[PBE] AgCuBr2(11-20) slab [R3m, No. 160], 4.2 Å thin film: mean nearest-neighbor separation = 2.451 angstrom, slab thickness between the outermost nuclei = 2.718 angstrom, shortest interatomic distance = 2.386 angstrom
[PBEsol] HfWO5 [Pmma, No. 51], neutral point defect V_W, 28-atom supercell: calculated maximum bandgap in the neighbourhood of the Fermi energy = 1.003 eV, calculated energy gap between occupied and unoccupied states = 0.000 eV
[SevenNet-l3i5 (machine-learned potential)] Hf4Zr3ScSi4Ge4 [Cm, No. 8]: isotropic shear modulus μ (Hill approximation) = 55.52 GPa, VRH-averaged elastic modulus E = 145.8 GPa, ω_max(Γ) of the simulation cell = 367.4 cm⁻¹, ΔE_mix vs. Pmn21 HfZrSiGe and Pmn21 HfScSiGe = -0.700 meV/atom
[PBE0@PBE] In2AlSb3 [P3m1, No. 156]: calculated VBM–CBM gap = 1.60 eV
[r2SCAN] YNbO4 (yttrium niobate) [P2/c, No. 13], (001) slab, 7.9 Å thin film: CBM depth below vacuum = 3.47 eV
[HSE06@PBE] Pb2SSe(100) slab [P4/nmm, No. 129], 6.4 Å thin film: ionization energy = 4.89 eV
[LDA] beta-diniobium nitride: mean atomic volume = 13.0 Å^3/atom
[revPBE+D3(BJ)] Al5P2As3(010) slab [Cm, No. 8], 5.9 Å thin film: CBM depth below vacuum = 5.02 eV
[PBEsol] YScInN3 [Imm2], (010) surface, 4.7 Å film: ionization energy = 3.74 eV
[r2SCAN] Li4RhH4(001) slab [I4/m, No. 87], 4.0 Å thin film: work function = 3.01 eV
[PBEsol] rhombohedral bismuth [R-3m, No. 166], point defect Sb_Bi, x_Sb = 12.5% (remark: doubtful): electronic DOS in a window of about ±0.4 eV centered on the Fermi energy = 0.243 states/eV per atom
[r2SCAN] Rh2O3 [R-3c], (0001) surface, 6.9 Å film: CBM depth below vacuum = 4.47 eV
[HSE06] Al2NP [P3m1]: calculated lowest direct bandgap = 0.234 eV
[PW91] AlIn [R-3m, No. 166], point defect Ga_In, 1/16 substitution (remark: doubtful: the k-mesh, or the interpolation on it, may be too coarse): electronic DOS in a window of about ±0.4 eV centered on the Fermi energy = 0.341 states/eV per atom
[PBEsol] Sr2AuC, (001) film, about 10 Å thick, with Hg for the outermost Au: electronic DOS in a window of about ±0.2 eV centered on the Fermi energy = 1.072 states/eV per atom
[HSE06@PBE] Na5Cl3Br2 [C2/m], (100) surface, 4.5 Å film: calculated VBM–CBM gap = 5.76 eV
[PBE] MoPt2(001) slab [Immm, No. 71], 16.7 Å thin film: surface formation energy = 2.24 J m-2
[LDA] Tl4In4ICl3Br4 [I4mm]: electron effective mass = 0.16 mₑ
[LDA] InSb3Te6 [Cm, No. 8]: formation enthalpy = -0.16 eV/atom
[PBE] InGaSb2 [R3m, No. 160], point defect Te_Sb (next to 4 In), x_Te = 6.25%: lattice parameter along the a axis = 4.557 angstrom, length of lattice vector c = 44.88 angstrom, mean distance between the dopant and its 4 nearest neighbours = 2.957 angstrom, per-atom volume change ΔV/V0 = 1.101 %
[PBEsol] hübnerite (manganese tungstate): largest on-site spin moment = 4.308 μ_B; vs experiment: ordered moment 4.6 μB (for Mn, at a low temperature, by neutron powder diffraction, on a polycrystal)
[LDA] VBGe2(11-20) slab [P3m1, No. 156], 3.6 Å thin film (remark: doubtful: it includes the strain energy of another functional's geometry): surface formation energy = 0.98 J m-2
[r2SCAN] MoRe3S4Te4 [R3m, No. 160], point defect Sb_Mo, 1/4 substitution: electronic DOS in a window of about ±0.4 eV centered on the Fermi energy = 0.265 states/eV per atom
[PBE] C (carbon), point defect O_C in a sheet, 1/32 substitution: lattice parameter along the a axis = 2.466 angstrom, out-of-plane distance between the outermost atoms = 0.000 angstrom, mean distance between the dopant and its 3 nearest neighbours = 1.488 angstrom, relative change in area per atom = 0.017 %
[PBE] TiTaCo6 [P4/mmm, No. 123], neutral point defect H_i, 32-atom supercell, referenced to the pure elements (remark: doubtful: it includes the strain energy of another functional's geometry): E_form = -0.23 eV
[rev-vdW-DF2] SnO [Pbcm]: lattice parameter along the a axis = 5.872 angstrom, b-axis length = 5.516 angstrom, length of lattice vector c = 4.484 angstrom, density = 6.161 g/cm^3, mean nearest-neighbor separation = 2.157 angstrom, average interlayer distance d = 5.872 angstrom; vs experiment: SnO (tetragonal, P4/nmm): density 6.45 g/cm³ (298 K)
[r2SCAN] HfWO4(100) slab [Pmn2_1, No. 31], 7.6 Å thin film (remark: doubtful: it includes the strain energy of another functional's geometry): surface formation energy = 1.50 J m-2
[PBE] In5AlP6 [P3m1], neutral P vacancy (site 1 of 6), 36-atom cell, from the pure elements (remark: doubtful): E_form = 2.30 eV
[PBE+SOC] B1 indium nitride(001) slab, 11.8 Å thin film: electronic DOS in a window of about ±0.2 eV centered on the Fermi energy = 0.096 states/eV per atom
[PBE+D3(BJ)] HfZrSe4 [P21/m], sheet, 1 layer: hole conductivity effective mass (directional harmonic mean) = 0.172 mₑ
[HSE06@PBE] wurtzite boron phosphide(10-10) slab, 11.0 Å thin film: calculated VBM–CBM gap = 1.27 eV; vs experiment: bulk BP (adamantine, F-43m): band gap 2.0 eV (300 K)
[PBE] CuFeHf2O6 [R3, No. 146], neutral point defect Hf_i, 40-atom supercell: net spin magnetisation per cell = 16 μ_B, largest on-site spin moment = 3.394 μ_B